| Compound | Symmetry | Theory | Mean atomic volume [Å3/atom] | experimental value |
|---|---|---|---|---|
| tetragonal YBiO4 (yttrium bismuth oxide) | I4_1/a | r²SCAN | 13.2 | - |
| cubic spinel CdCr2O4 | - | r²SCAN | 11.4 | volume = 11.34 Å³/atom (diffraction) |
| orthorhombic LiAl3As2S2 | Pmc2_1 | r2SCAN+rVV10 | 21.3 | - |
| monoclinic Mn-Pd-Pb compound Mn2Pd5Pb | C2/m | r²SCAN | 15.9 | - |